DFT results

- Be3Zr2O7 (P-42_1m): r²SCAN net magnetic moment μ 0.00 μ_B/atom
- Mn3SiSe5 (P222_1): r2SCAN+rVV10 ΔEf -0.77 eV/atom
- (010)-oriented ordered Ba0.5Sr0.5ZrO3 surface (Cmmm): r²SCAN γ_surf 1.41 J m-2
- CaMo3P (P-3m1): r²SCAN volume per atom 19.1 Å³ per atom
- Rh3Te8 (P2/m): r²SCAN theoretical electronic band gap 0.00 eV
- Zn3Ti2N4 (R3m): r²SCAN ΔEf -0.75 eV/atom
- CrSb2 (Pnnm): r2SCAN+rVV10 volume per atom 23.1 Å³ per atom; vs observed: volume 22.59 Å³/atom (diffraction)
- Mg3Ti2O6 (C2/m): r2SCAN+U ΔEf -2.93 eV/atom